When Mn4Al [P213] is calculated with r2SCAN meta-GGA, the maximum local magnetic moment is 3.62 Bohr magnetons, the μ_0M_s is 0.00 T, the magnitude of the spin polarization at the Fermi level is 0.0 % and the energy of the lowest non-ferromagnetic order relative to the ferromagnetic state is -162 meV per magnetic atom. We ran r2SCAN+U on SrCo₃O₆ [P3̄1c] and found that its maximum local magnetic moment is 1.05 Bohr magnetons, its μ_0M_s is 0.00 T and its energy of the lowest non-ferromagnetic order relative to the ferromagnetic state is -3 meV per magnetic atom. We ran r2SCAN meta-GGA on LiFe(CN₂)₂ [Pnnm] and found that its maximum local magnetic moment is 3.79 Bohr magnetons, its μ_0M_s is 0.00 T and its energy of the lowest non-ferromagnetic order relative to the ferromagnetic state is -116 meV per magnetic atom. When SrMnSb2 [P4/nmm] is calculated with r2SCAN meta-GGA, the maximum local magnetic moment is 4.16 Bohr magnetons, the μ_0M_s is 0.00 T, the magnitude of the spin polarization at the Fermi level is 0.0 % and the energy of the lowest non-ferromagnetic order relative to the ferromagnetic state is -316 meV per magnetic atom. When SrMnSb2 (orthorhombic Pnma) is measured, the ordered moment is 3.8 μB (for Mn, neutron diffraction). We ran r2SCAN+U on Sr2CoFeO6 [I4/mmm] and found that its maximum local magnetic moment is 3.29 Bohr magnetons, its μ_0M_s is 0.72 T and its magnitude of the spin polarization at the Fermi level is 64 %. Measurements on SrFe0.5Co0.5O3 (alloy, Pm-3m) find a saturation moment per atom of 0.604 μB. We ran r2SCAN meta-GGA on Na₂CoCrO₄ [Imma] and found that its maximum local magnetic moment is 2.40 Bohr magnetons, its μ_0M_s is 0.00 T and its energy of the lowest non-ferromagnetic order relative to the ferromagnetic state is -6.7 meV per magnetic atom. When VCoOsZn [P4/nmm] is calculated with r2SCAN meta-GGA, the maximum local magnetic moment is 1.25 Bohr magnetons, the μ_0M_s is 0.00 T, the magnitude of the spin polarization at the Fermi level is 0.0 % and the energy of the lowest non-ferromagnetic order relative to the ferromagnetic state is -35 meV per magnetic atom. We ran r2SCAN+U on CuTiF6 [P-1] and found that its maximum local magnetic moment is 0.80 Bohr magnetons, its μ_0M_s is 0.00 T and its energy of the lowest non-ferromagnetic order relative to the ferromagnetic state is -2 meV per magnetic atom.